Simulation summary

orthorhombic AuGaH<sub>4</sub> (Cmmm) by GGA-PBE (remark: doubtful: it includes the strain energy of another functional's geometry) -> E<sub>form</sub> 0.31 eV/atom
tetragonal MgScCH (P4/mmm) by SevenNet-l3i5 (machine-learned potential) -> elastic modulus C<sub>44</sub> 81.23 GPa
orthorhombic ordered CrHf<sub>0.5</sub>Zr<sub>0.5</sub>N<sub>2</sub> (Cmmm), -4.5% (001) biaxial strain, out-of-plane dimension fixed by SCAN -> total magnetic moment per atom 0.64 μ_B/atom
AlSb (F-43m) by GGA-PBE -> average volume per atom 30.3 Å3/atom [experiment: volume 28.86 Å³/atom (diffraction)]
tetragonal RuO<sub>2</sub> (P4<sub>2</sub>/mnm), ε<sub>biax</sub> = -1% in the (001) plane by GGA-PBE -> density of states within about 0.2 eV of the Fermi energy 0.549 states/eV per atom
simple cubic Si, at 5 gigapascals by DFT-LDA -> density of states within about 0.2 eV of the Fermi energy 0.411 states/eV per atom, Fermi velocity averaged over the Fermi surface 13.23 10⁵ m/s
tetragonal AuZn<sub>2</sub> (I4/mmm), +0.75% [110] uniaxial strain by GGA-PBEsol -> softest optical mode frequency at q = 0 (negative if unstable) 110.2 cm⁻¹
hexagonal MoFeB (P-62m) by GGA-PBEsol -> theoretical density 8.874 g/cm³, mean nearest-neighbour distance 2.218 angstrom, lattice parameter a 5.869 angstrom, c lattice constant 3.060 angstrom, average of the 11 shortest interatomic distances from the Mo site 2.475 angstrom
monoclinic In<sub>7</sub>BP<sub>6</sub>As<sub>2</sub> (Pm) by DFT-LDA -> average of the 4 shortest interatomic distances from the B site 2.167 angstrom
orthorhombic PdNi<sub>3</sub> (Cmmm), +1% [001] uniaxial strain by MEAM (force field) -> average volume per atom 12.2 Å3/atom
orthorhombic MoGa<sub>4</sub> (Immm), lattice parameters set to CrGa<sub>4</sub> values by GGA-PBEsol -> density of states within about 0.2 eV of the Fermi energy 0.567 states/eV per atom, spin polarisation in the vicinity of the Fermi level -1.90 %, largest atomic spin magnetic moment 0.427 Bohr magnetons
rhombohedral AuSn (R-3m) by r²SCAN -> average volume per atom 22.8 Å3/atom [experiment: AuSn (P63/mmc): volume 22.35 Å³/atom (diffraction)]